Computed values

compound	space group	case	method	computed smallest direct gap [eV]	measured
Si-XII (10-11)	-	5.8 Å slab, dangling bonds saturated with H	DFT-PBEsol	1.492	bulk Si (Fd-3m): smallest direct gap 3.5 eV (298 K, at zone centre)
rhombohedral InGaS$_3$ (11-20)	R3c	9.5 Å slab	HSE06@PBE	2.008	bulk InGaS3 (P61): band gap 2.73 eV (imaging spectroscopic ellipsometry)
h-MgO (0001)	-	6.3 Å slab	DFT-HSE06	4.958	bulk MgO (rock-salt, Fm-3m): band gap 8.0 eV (approximate value)
1T-SnSSe	-	sheet, 1L nanosheet	HSE06@PBE	2.109	-
rhombohedral BaSrF$_2$I$_2$	R-3m	-	DFT-PBEsol	2.544	-
tetragonal LaOBiTe$_2$	P4/nmm	-	DFT-r2SCAN	0.910	-
Cs2Ga2Br3Cl3	Fmm2	(110) surface, 15.0 Å film	DFT-HSE06	1.831	-
marcasite LiO$_2$ (001)	-	5.3 Å slab	DFT-PBEsol	0.380	-